First-principles data

Mg2Ga2Se4S (space group P-3m1, no. 164) / HSE06 / theoretical smallest direct band-gap energy E_g,dir: 1.55 eV
Cu3SbSe3 (space group P212121) / r2SCAN+rVV10 / theoretical smallest direct band-gap energy E_g,dir: 1.08 eV
coesite (SiO2) (space group C2/c) / HSE06 / theoretical smallest direct band-gap energy E_g,dir: 7.99 eV [experiment: SiO2 (P42/mnm): optical gap 8.75 eV (single crystal, 290 K, optical absorption threshold)]
Ga2GeTe (space group I-42d, no. 122) / HSE06 / theoretical smallest direct band-gap energy E_g,dir: 0.96 eV / theoretical E_g^SOC: 0.77 eV / ρ: 5.27 g/cm^3 / E_hull (compound itself excluded from the hull): -18 meV atom⁻¹
ordered BaGe2.5Si1.5O9 (space group P-6, no. 174) / HSE06 / theoretical smallest direct band-gap energy E_g,dir: 5.53 eV / theoretical E_g^SOC: 5.33 eV
chalcopyrite copper indium disulfide (space group I-42d, no. 122) / HSE06 / theoretical smallest direct band-gap energy E_g,dir: 1.22 eV / theoretical E_g^SOC: 1.21 eV [experiment: band gap 1.53 eV (bulk), band gap 1.5 eV (chalcopyrite)]
InP3O9 (space group P-1) / HSE06 / theoretical smallest direct band-gap energy E_g,dir: 6.80 eV / ρ: 2.88 g/cm^3 / E_hull (compound itself excluded from the hull): -84 meV atom⁻¹ [experiment: InP3O9 (monoclinic, Cc): density 3.41 g/cm³ (experimental density)]
Mg(OH)F (space group Pnma) / HSE06 / theoretical smallest direct band-gap energy E_g,dir: 6.99 eV
chalcopyrite lithium gallium ditelluride (space group I-42d, no. 122) / HSE06+D3 / theoretical smallest direct band-gap energy E_g,dir: 2.83 eV / ρ: 4.94 g/cm^3 / E_hull (compound itself excluded from the hull): -11 meV atom⁻¹ [experiment: band gap 2.41 eV]
calcium pyroniobate (Ca2Nb2O7) (space group P-1, no. 2) / HSE06 / theoretical smallest direct band-gap energy E_g,dir: 5.77 eV
Cu2MgGeTe4 (space group I-42m) / HSE06 / theoretical smallest direct band-gap energy E_g,dir: 0.95 eV
ordered Mg0.8Cd0.2Te (space group I-4, no. 82) / HSEsol / theoretical smallest direct band-gap energy E_g,dir: 2.90 eV / theoretical E_g^SOC: 2.60 eV / ρ: 4.24 g/cm^3 / E_hull (compound itself excluded from the hull): 2 meV atom⁻¹